{"formula": "TiMoGe4", "sg": "Cmmm", "xc": "DFT-PBEsol", "volume [Å³/atom]": 15.2}
{"formula": "MgZn3S3Te", "sg": "Amm2", "xc": "DFT-PBEsol", "volume [Å³/atom]": 22.2}
{"formula": "Zr2N", "sg": "P-3m1", "xc": "DFT-PBEsol", "volume [Å³/atom]": 16.0}
{"formula": "CaFeC", "sg": "P4/nmm", "xc": "DFT-PBEsol", "volume [Å³/atom]": 15.6}
{"formula": "ZrRhPdCu", "sg": "Pmmm", "xc": "DFT-HSE06", "volume [Å³/atom]": 15.0}
{"formula": "Si2N2O", "sg": "Cmc21", "case": "uniaxial [001] strain of -1.5%", "xc": "DFT-r2SCAN", "volume [Å³/atom]": 11.7, "experiment": "unstrained Si2N2O (Cmc21): volume 11.76 Å³/atom (diffraction)"}
{"formula": "Ag2ScAlO4", "sg": "P-3m1", "case": "superlattice, 1/1 stacking", "xc": "PET-OMat-S+D3(BJ) (machine-learned potential)", "volume [Å³/atom]": 12.4}
{"formula": "Na2LiTaS4", "sg": "P-42m", "case": "-1% uniaxial strain along [100]", "xc": "DFT-r2SCAN", "volume [Å³/atom]": 35.8}